Computed values

[GGA-PBEsol] CrZr₅N₆ in No. 47: average volume per atom = 11.3 Å3/atom
[PET-OMat-S (machine-learned potential)] GeSi₄ in No. 8, biaxially strained by -1% in the (100) plane: average volume per atom = 20.7 Å3/atom
[PET-OMat-S (machine-learned potential)] Co₃RuSi₈ in No. 65, under an applied pressure of 5 GPa: average volume per atom = 13.1 Å3/atom
[GGA-PBE] GeSn₄SeTe₄ in No. 107: average volume per atom = 31.3 Å3/atom
[GGA-PBE] rock salt SnSb in No. 225: average volume per atom = 29.6 Å3/atom [measured: volume = 28.79 Å³/atom (diffraction)]
[rVV10] W2Mo2S5Se3 in P3m1: average volume per atom = 19.6 Å3/atom
[GGA-PBE] In₂YBN₄ in No. 139: average volume per atom = 12.7 Å3/atom
[PET-OMAD-S (machine-learned potential)] In2Ga5As7 in R3m, -1% biaxial strain in the (0001) plane: average volume per atom = 23.9 Å3/atom